DFT results

At the HLE16 level, ordered Sr$_{0.8}$Ca$_{0.2}$Te (I4/mmm) shows an average electronic part of the relative permittivity of 4.876 and a directionally averaged long-wavelength refractive index of 2.208.

According to DFT-HSE06, half-Heusler TiPdGe has a C$_{44}$ of 82.77 GPa, a ν$_H$ of 0.334, a v$_L$ (polycrystal) of 5.573 km/s, a polycrystalline shear wave velocity of 2.782 km/s and an elastic Debye temperature θ$_D$ of 360.4 K.

At the DFT (LDA) level, NaPbIrH$_6$ (P3m1) shows an average volume per atom of 11 Å3/atom.

At the PET-OMat-S (machine-learned potential) level, ordered TaVW$_{0.5}$Mo$_{0.5}$ (P4mm) shows a bulk modulus of 207 GPa.

According to HSE06+D3(BJ), SiS$_2$ (P2$_1$/c) has a calculated VBM–CBM gap of 3.9 eV.

In experiments on unstrained SnS (Pnma), the volume is 24.31 Å³/atom (diffraction). According to r2SCAN+rVV10, SnS (Cmc2$_1$) (-4.5% biaxial strain in the (001) plane) has an average volume per atom of 24 Å3/atom.

According to DFT-r2SCAN, InSiCN (P3m1) has a D$_{calc}$ of 5.567 g/cm3, an average nearest-neighbor distance of 1.895 Å, an a of 3.255 Å, a c-axis lattice parameter of 5.491 Å and a mean distance d$_{avg}$ of the 4 nearest atoms from the In site of 2.142 Å.

At the HISS level, ordered FrCs$_{1.5}$Na$_{0.5}$H$_3$ (Cm) shows a calculated VBM–CBM gap of 3.3 eV.

According to DFT-HSE06, Sc$_3$RhZn$_2$ (P4/mmm) (on the lattice of Y3RhZn2) has a mean density of states in a window of roughly ±0.2 eV centred on E$_F$ of 0.573 states/eV per atom.

According to DFT-PBEsol, AgCuCdSiTe$_4$ (I$\bar{4}$) has a calculated minimum direct band gap of 0.267 eV.

At the DFT-PBEsol level, RbScTe$_2$ (R$\bar{3}$m) shows a CBM effective mass of 0.56 mₑ.

According to DFT-r2SCAN, HfAsBi (P4/nmm) has a mean density of states in a window of roughly ±0.2 eV centred on E$_F$ of 0.200 states/eV per atom.

At the DFT-HSE06 level, Ga5PAs4 (I-4) shows a formation energy of -0.5 eV/atom.

At the DFT-PBEsol level, ordered Hf$_{0.5}$Zr$_{0.5}$O$_2$ (Cmmm) shows a calculated VBM–CBM gap of 3.7 eV.

According to DFT-PBEsol, YbCd$_2$Sb$_2$ (P$\bar{3}$m1) has an average volume per atom of 27 Å3/atom.

At the PBEsol on HSE06 bands + spin-orbit coupling level, Ge2Si (I41/amd) (+2% biaxial strain in the (110) plane) (remark: doubtful) shows a mean mobility of electrons over crystal directions at 300 K of 2027 cm²/Vs, an average electron mobility μ$_e$ parallel to the strain plane at 300 K of 2797 cm²/Vs, a μ$_e$ at 300 K (⊥ strained plane) of 488.2 cm²/Vs and a hole mobility perpendicular to the strained plane at 300 K of 26340 cm²/Vs.

In experiments on unstrained AgInSe2 (I-42d), the volume is 27.27 Å³/atom (diffraction). At the DFT-r2SCAN level, chalcopyrite AgInSe2 (I-42d) (-1.5% uniaxial strain along [110]) shows an average volume per atom of 28 Å3/atom.

At the WC level, GaAlBAs3 (P3m1) (at 5 GPa) shows a calculated VBM–CBM gap of 0.3 eV.

At the DFT-HSE06 level, GaAlNAs (P$\bar{4}$m2) shows a mean density of states in a window of roughly ±0.2 eV centred on E$_F$ of 0.067 states/eV per atom, a G$_H$ of 62.87 GPa, an E$_{Hill}$ of 159.6 GPa, a C$_{11}$ of 205.2 GPa, a C$_{12}$ of 59.44 GPa and a C$_{13}$ of 87.55 GPa.

At the DFT-r2SCAN level, Sc$_4$As$_3$S (Cmmm) shows a lowest Γ-point phonon frequency excluding acoustic modes (imaginary reported as negative) of 116.8 cm^-1.

According to DFT-PBEsol, CaAgMgSi2 (I-4m2) has a bulk modulus of 71 GPa.

At the DFT-HSE06 level, KSnS$_3$ (P$\bar{1}$) (-1.5% biaxial strain in the (001) plane) shows a calculated minimum direct band gap of 2.669 eV.

Measurements on BN (hexagonal (h-BN), P63/mmc) find a smallest direct gap of 6.45 eV (film, doped, 300 K, photocurrent excitation spectroscopy). At the DFT-HSE06 level, w-BN (P6$_3$mc) (+2.4% uniaxial strain along [1-100], other dimensions held) shows a calculated minimum direct band gap of 9.400 eV.

According to DFT-r2SCAN, Ba$_2$SrNSb (P4/mmm) has a formation energy of -1.0 eV/atom.

At the DFT-HSE06 level, TiRuFeGe (F$\bar{4}$3m) (-1.5% uniaxial strain along [001]) shows a calculated VBM–CBM gap of 1.2 eV.

At the PET-OMat-S+D3(BJ) (machine-learned potential) level, ZrSn$_2$S$_4$Se$_2$ (P3m1) (remark: without LO-TO splitting) shows a highest phonon wavenumber at q = 0 (without LO–TO splitting) of 346 cm^-1.

According to DFT-r2SCAN, NaGaAs (C2/m) (remark: without LO-TO splitting) has a highest phonon wavenumber at q = 0 (without LO–TO splitting) of 263 cm^-1.

At the DFT-PBEsol level, ordered Cd$_{0.5}$Zn$_{0.5}$Se$_{0.5}$Te$_{0.5}$ (I2$_1$2$_1$2$_1$) shows a calculated minimum direct band gap of 0.627 eV.

At the DFT-HSE06 level, TiTaAl (P6$_3$/mmc) shows a calculated VBM–CBM gap of 0.0 eV.

In experiments on MgSiO3 (Ca-poor pyroxene), the shear modulus is 76 GPa. In experiments on MgSiO3 (Pbca), the Poisson's ratio is 0.215 (295 K, Voigt-Reuss-Hill average of measured elastic constants). In experiments on MgSiO3 (phase not stated), the Young's modulus is 90 GPa (ceramic). At the DFT (LDA) level, MgSiO$_3$ (P2$_1$/m) shows a G$_H$ of 43.23 GPa, an E$_{Hill}$ of 107.8 GPa and a ν$_H$ of 0.247.

At the PET-OMAD-S (machine-learned potential) level, YCu$_2$Sn (Fm$\bar{3}$m) shows a formation energy of -0.4 eV/atom.

At the DFT-HSE06 level, AuIrSe$_2$ (R$\bar{3}$m) shows a formation energy of -0.4 eV/atom.